Simulation summary

* GdPdBi [F-43m]: PBE0 computed band gap 0.9 eV; vs experiment: band gap = 0.08 eV (polycrystal, Arrhenius slope of high-temperature resistivity)
* CoSb3 [Im-3], on the r2SCAN structure: LC-ωPBE computed band gap 4.3 eV; vs experiment: band gap = 0.2 eV (skutterudite, approximate value)
* Pb2(VO)3(SeO3)5 [Pnma]: PBE (remark: in its own antiferromagnetic order) total magnetic moment per atom 0.0 μ_B/atom
* TbN [Fm-3m]: r2SCAN+D3 cell length a 4.910 angstrom; vs experiment: a = 4.92 Å
* zinc-blende CuCl [F-43m]: LDA ΔEf -0.5 eV per atom; vs experiment: formation enthalpy = -136 kJ/mol (298.16 K)
* Sc3CrO6 [R-3]: RPBE (remark: the highest of several in any direction) ωLO(q → 0) 677 cm-1
* KAg2PS4 [I-42m], on the r2SCAN structure: evGW0 computed minimum vertical gap between the valence and conduction bands 3.43 eV
* orthorhombic CaZrO3 [Pnma]: HSEsol computed minimum vertical gap between the valence and conduction bands 5.67 eV
* BiTeCl [P63mc], on the r2SCAN+rVV10 structure: HLE17 computed minimum vertical gap between the valence and conduction bands 1.76 eV; vs experiment: band gap = 0.7 eV (polar hexagonal layered, optical spectroscopy)
* orthorhombic YFeO3 [Pnma]: PBEsol+U, on the crystal relaxed again in that highest Γ phonon frequency (with NAC) 635 cm-1
* beta-Cs2SO4: LAK (remark: without LO-TO splitting) top zone-centre optical mode 1132 cm-1
* UAl3 [Pm-3m]: LAK cell length a 4.313 angstrom; vs experiment: a = 4.265 Å (AuCu3 type, 298 K, vapor-phase reaction product)